{"compound": "C7H7N5O2S", "space_group": "P-1", "method": "r2SCAN+rVV10", "cell volume per atom [Å³/atom]": 10, "experiment": "volume = 10.99 Å³/atom (296 K, diffraction)"}
{"compound": "As2Ge3Te6", "space_group": "R-3m, #166", "method": "r2SCAN+rVV10", "cell volume per atom [Å³/atom]": 27}
{"compound": "C15H19NO2S", "space_group": "P-1, #2", "method": "r2SCAN+rVV10", "cell volume per atom [Å³/atom]": 9}
{"compound": "MgRh6Ru", "space_group": "P4/mmm, #123", "method": "DFT (r2SCAN)", "cell volume per atom [Å³/atom]": 14}
{"compound": "Au2Mg3Zn2", "space_group": "Cmmm, #65", "method": "DFT (r2SCAN)", "cell volume per atom [Å³/atom]": 17}
{"compound": "In3PuTe6Y2", "space_group": "C2/m, #12", "method": "r2SCAN+rVV10", "cell volume per atom [Å³/atom]": 34}
{"compound": "C2GaSTi4", "space_group": "P-6m2, #187", "method": "DFT (r2SCAN)", "cell volume per atom [Å³/atom]": 13}
{"compound": "KNpO5Sr2", "space_group": "Immm, #71", "method": "DFT (r2SCAN)", "cell volume per atom [Å³/atom]": 18}
{"compound": "AgCl6HgRh", "space_group": "P-31c, #163", "method": "DFT (r2SCAN)", "cell volume per atom [Å³/atom]": 23}
{"compound": "Pd4Ti3Zn2", "space_group": "C2/m, #12", "method": "DFT (r2SCAN)", "cell volume per atom [Å³/atom]": 15}
{"compound": "BaCo4Sn6", "space_group": "I-42m", "method": "DFT (r2SCAN)", "cell volume per atom [Å³/atom]": 20}
{"compound": "Li3NaSe4Ti", "space_group": "P-43m, #215", "method": "r2SCAN+rVV10", "cell volume per atom [Å³/atom]": 25}
{"compound": "CaCu4Zn4", "space_group": "I4/m, #87", "method": "DFT (r2SCAN)", "cell volume per atom [Å³/atom]": 16}
{"compound": "BEuPt4", "space_group": "P6/mmm, #191", "method": "DFT (r2SCAN)", "cell volume per atom [Å³/atom]": 16, "experiment": "volume = 16.94 Å³/atom (293 K, diffraction)"}
{"compound": "Ga4Ir2PdSr", "space_group": "R-3m, #166", "method": "DFT (r2SCAN)", "cell volume per atom [Å³/atom]": 18}
{"compound": "Ag2Mg8Ru", "space_group": "C2/m, #12", "method": "DFT (r2SCAN)", "cell volume per atom [Å³/atom]": 19}